Simulation summary

tetragonal Mg₅Cu₂O₇ (I4/mmm, no. 139)
functional: SevenNet-0 (machine-learned potential)
elastic stiffness c44: 82.44 GPa

wurtzite GaBi
functional: PET-OMAD-S (machine-learned potential)
elastic stiffness c44: 14.47 GPa
Hill-averaged Poisson ratio: 0.307
speed of sound (longitudinal, polycrystalline): 2.899 km/s
polycrystalline shear wave velocity: 1.531 km/s
Debye temperature derived from elastic moduli: 161.1 K

wurtzite HgTe (P63mc), on the lattice of CdTe
functional: DFT-PBEsol
elastic stiffness c44: 11.36 GPa
Hill-averaged Poisson ratio: 0.362
speed of sound (longitudinal, polycrystalline): 2.790 km/s
polycrystalline shear wave velocity: 1.298 km/s
Debye temperature derived from elastic moduli: 134.0 K
measured: unstrained HgTe (F-43m): Poisson's ratio 0.35 (290 K, Hill average from single-crystal stiffnesses), longitudinal speed of sound 2.76 km/s (298 K), Debye temperature 138 K

hexagonal TlGaSSe (P-6m2, no. 187)
functional: PET-OMat-S+D3(BJ) (machine-learned potential)
elastic stiffness c44: 7.46 GPa

tetragonal FeCo₂Pd (P4/mmm, no. 123)
functional: PET-OMat-S (machine-learned potential)
elastic stiffness c44: 115.3 GPa
Hill-averaged Poisson ratio: 0.303
speed of sound (longitudinal, polycrystalline): 5.371 km/s
polycrystalline shear wave velocity: 2.856 km/s
Debye temperature derived from elastic moduli: 411.1 K

tetragonal FeMnNiPt (P4/mmm, no. 123)
functional: MACE-MPA-0 (machine-learned potential)
elastic stiffness c44: 123.6 GPa
Hill-averaged Poisson ratio: 0.294
speed of sound (longitudinal, polycrystalline): 5.196 km/s
polycrystalline shear wave velocity: 2.807 km/s
Debye temperature derived from elastic moduli: 394.2 K

hexagonal Rb₅CuSe₃ (P-62m, no. 189)
functional: PET-MAD-S 1.6 (machine-learned potential)
elastic stiffness c44: 3.89 GPa
Hill-averaged Poisson ratio: 0.293
speed of sound (longitudinal, polycrystalline): 2.505 km/s
polycrystalline shear wave velocity: 1.355 km/s
Debye temperature derived from elastic moduli: 131.6 K

cubic Al₃Ag (Pm-3m, no. 221)
functional: DFT-PBE
elastic stiffness c44: 12.32 GPa
Hill-averaged Poisson ratio: 0.383
speed of sound (longitudinal, polycrystalline): 4.847 km/s
polycrystalline shear wave velocity: 2.112 km/s
Debye temperature derived from elastic moduli: 276.6 K

Ni2NCl (P42)
functional: SevenNet-l3i5 (machine-learned potential)
elastic stiffness c44: 18.14 GPa

tetragonal NaAg₂PS₄ (I-42m, no. 121)
functional: PET-OMat-S (machine-learned potential)
elastic stiffness c44: 16.58 GPa
Hill-averaged Poisson ratio: 0.334
speed of sound (longitudinal, polycrystalline): 4.155 km/s
polycrystalline shear wave velocity: 2.075 km/s
Debye temperature derived from elastic moduli: 244.0 K

fcc Pt
functional: DFT-PBEsol
elastic stiffness c44: 81.07 GPa
Hill-averaged Poisson ratio: 0.391
speed of sound (longitudinal, polycrystalline): 4.214 km/s
polycrystalline shear wave velocity: 1.782 km/s
Debye temperature derived from elastic moduli: 243.4 K
measured: C44 76.5 GPa (fcc), Poisson's ratio 0.377, longitudinal speed of sound 3.96 km/s (298 K), transverse speed of sound 1730 m/s, or 1.73 km/s (293 K), Debye temperature 225 K (average value)

Fe3Pt2Co3 (P-4m2)
functional: PET-OMat-S (machine-learned potential)
elastic stiffness c44: 105.6 GPa

rhombohedral InScO₃ (R3c, no. 161)
functional: MACE-MPA-0 (machine-learned potential)
elastic stiffness c44: 70.87 GPa
Hill-averaged Poisson ratio: 0.308
speed of sound (longitudinal, polycrystalline): 6.857 km/s
polycrystalline shear wave velocity: 3.614 km/s
Debye temperature derived from elastic moduli: 516.6 K

trigonal WSiC₂ (P3m1, no. 156)
functional: SevenNet-l3i5 (machine-learned potential)
elastic stiffness c44: 14.18 GPa

tetragonal CsAgF₂ (P4/mmm, no. 123)
functional: PET-MAD-S 1.6 (machine-learned potential)
elastic stiffness c44: 5.40 GPa

MnPt2Pd9 (P-3m1)
functional: SevenNet-l3i5 (machine-learned potential)
elastic stiffness c44: 49.56 GPa
Hill-averaged Poisson ratio: 0.346
speed of sound (longitudinal, polycrystalline): 4.456 km/s
polycrystalline shear wave velocity: 2.161 km/s
Debye temperature derived from elastic moduli: 291.3 K

rhombohedral ZnSnO₃ (R3m, no. 160)
functional: SevenNet-l3i5+D3(BJ) (machine-learned potential)
elastic stiffness c44: 45.00 GPa
Hill-averaged Poisson ratio: 0.393

trigonal Al₅GaN₆ (P31m, no. 157)
functional: PET-OMat-S (machine-learned potential)
elastic stiffness c44: 109.8 GPa
Hill-averaged Poisson ratio: 0.234
empirically estimated Vickers hardness: 18.38 GPa
speed of sound (longitudinal, polycrystalline): 9.746 km/s
polycrystalline shear wave velocity: 5.740 km/s
Debye temperature derived from elastic moduli: 856.5 K

9R-ZnS (R3m, no. 160)
functional: Stillinger-Weber (force field)
elastic stiffness c44: 20.57 GPa

hexagonal AlB₂ (P6/mmm, no. 191), lattice fixed to that of MgB₂
functional: PET-OMAD-S (machine-learned potential)
elastic stiffness c44: 0.63 GPa

trigonal ScY₂N₃ (P-3m1, no. 164)
functional: MACE-MPA-0 (machine-learned potential)
elastic stiffness c44: 132.7 GPa
Hill-averaged Poisson ratio: 0.195
speed of sound (longitudinal, polycrystalline): 8.104 km/s
polycrystalline shear wave velocity: 4.991 km/s
Debye temperature derived from elastic moduli: 685.0 K

trigonal TaGaSi (P3₂12, no. 153)
functional: PET-OMat-S (machine-learned potential)
elastic stiffness c44: 66.26 GPa
Hill-averaged Poisson ratio: 0.253
speed of sound (longitudinal, polycrystalline): 5.189 km/s
polycrystalline shear wave velocity: 2.984 km/s
Debye temperature derived from elastic moduli: 393.8 K

trigonal InBSb₂ (P3m1, no. 156)
functional: PET-MAD-S 1.6 (machine-learned potential)
elastic stiffness c44: 27.30 GPa
Hill-averaged Poisson ratio: 0.278
empirically estimated Vickers hardness: 4.222 GPa
speed of sound (longitudinal, polycrystalline): 3.893 km/s
polycrystalline shear wave velocity: 2.157 km/s
Debye temperature derived from elastic moduli: 243.1 K

trigonal TaTiN (P31m, no. 157)
functional: PET-OMAD-S (machine-learned potential)
elastic stiffness c44: 132.3 GPa
Hill-averaged Poisson ratio: 0.270
speed of sound (longitudinal, polycrystalline): 6.009 km/s
polycrystalline shear wave velocity: 3.374 km/s
Debye temperature derived from elastic moduli: 481.7 K